DFT results

Task: estimate the DFT-LDA result for trigonal InBNSb (P3m1) ((0001)-plane biaxial strain: -1.2%).
Answer: volume per atom 16.3 Å^3/atom

Task: estimate the PBE+U result for orthorhombic V<sub>2</sub>GeO (Cmmm).
Answer: volume per atom 13.1 Å^3/atom

Q: What does SevenNet-0+D3(BJ) (machine-learned potential) give for tetragonal tantalum(III) nitride (I4<sub>1</sub>md) ((001)-plane biaxial strain: +2%)?
A: The volume per atom is 11.0 Å^3/atom.
In the lab, unstrained TaN (P6/mmm) shows a volume of 11.28 Å³/atom (diffraction).

Q: What does GGA-PBE give for rhombohedral FeMn<sub>2</sub>Tb (R-3m)?
A: The volume per atom is 15.1 Å^3/atom.

Task: estimate the GGA-PBE result for hexagonal Co<sub>3</sub>VCaB (P6/mmm).
Answer: volume per atom 12.7 Å^3/atom

Task: estimate the GGA-PBE result for tetragonal ordered Sc<sub>0.6</sub>In<sub>0.2</sub>Ga<sub>0.2</sub>N (I4mm) (uniaxially strained by -0.5% along [001]).
Answer: volume per atom 11.7 Å^3/atom

Q: What does GGA-PBEsol give for B11 AgZr ((100)-plane biaxial strain: -1%)?
A: The volume per atom is 19.2 Å^3/atom.
Measurements on unstrained AgZr (P4/nmm) find a volume of 19.85 Å³/atom (diffraction).

Q: What does GGA-PBEsol give for wurtzite boron monophosphide (P6<sub>3</sub>mc) (under an applied pressure of 2.5 GPa)?
A: The volume per atom is 11.4 Å^3/atom.
Experiment gives BP (F-43m) at ambient pressure a volume of 11.77 Å³/atom (diffraction).

Task: estimate the GGA-PBEsol result for HfSiO4 (F-43m).
Answer: volume per atom 22.8 Å^3/atom
As measured, HfSiO4 (I41/amd) has a volume of 10.73 Å³/atom (diffraction).

Q: What does DFT-LDA give for rhombohedral NbVCN (R3m)?
A: The volume per atom is 9.7 Å^3/atom.

Task: estimate the DFT-LDA result for GeSiCSn (Pmn21).
Answer: volume per atom 17.5 Å^3/atom

Task: estimate the DFT-LDA result for zinc blende tin monocarbide.
Answer: volume per atom 15.5 Å^3/atom

Q: What does GFN1-xTB (tight binding) give for 4H-Ge (P63/mmc) (+1.5% biaxial strain in the (0001) plane)?
A: The volume per atom is 24.9 Å^3/atom.
Experiment gives unstrained Ge (Fd-3m) a volume of 22.64 Å³/atom (298 K, diffraction).

Q: What does GGA-PBEsol give for monoclinic MoVTaO<sub>8</sub> (Cm) (under an applied pressure of 5 GPa)?
A: The volume per atom is 12.9 Å^3/atom.

Q: What does MACE-MPA-0+D3(BJ) (machine-learned potential) give for SiCO4 (Cmmm) (at 10 GPa) (remark: doubtful: it relaxed to a cell whose proportions differ from the given one's by over 8%)?
A: The volume per atom is 7.5 Å^3/atom.

Q: What does GGA-PBEsol give for AuSn2Sb2 (C2/c)?
A: The volume per atom is 25.1 Å^3/atom.

Task: estimate the GGA-PBEsol result for orthorhombic TiWO<sub>4</sub> (Cmmm) (uniaxially strained by +2% along [010]).
Answer: volume per atom 10.9 Å^3/atom

Q: What does GGA-PBEsol give for defect chalcopyrite manganese gallium sulfide (ISPIN = 1)?
A: The volume per atom is 20.0 Å^3/atom.
When MnGa2S4 (C2/c) is measured, the volume is 20.77 Å³/atom (diffraction).

Q: What does DFT-LDA give for cubic CoMn (Pm-3m) ((111)-plane biaxial strain: +1.5%)?
A: The volume per atom is 11.0 Å^3/atom.

Q: What does SevenNet-l3i5 (machine-learned potential) give for trigonal InPd<sub>2</sub>Ni<sub>2</sub>Au<sub>2</sub>Ge (P3m1)?
A: The volume per atom is 16.2 Å^3/atom.

Q: What does r²SCAN give for tetragonal ordered In<sub>0.5</sub>Ga<sub>0.25</sub>Al<sub>0.25</sub>Sb (P-4m2) (uniaxially strained by +3% along [001])?
A: The volume per atom is 32.4 Å^3/atom.

Task: estimate the PET-OMAD-S (machine-learned potential) result for cubic Y<sub>3</sub>GaN<sub>4</sub> (P-43m).
Answer: volume per atom 16.1 Å^3/atom

Task: estimate the DFT-LDA result for orthorhombic ZrGe<sub>2</sub>O<sub>6</sub> (C222).
Answer: volume per atom 19.0 Å^3/atom

Q: What does PET-OMat-S (machine-learned potential) give for orthorhombic SnNiCuIn (Pmm2)?
A: The volume per atom is 17.8 Å^3/atom.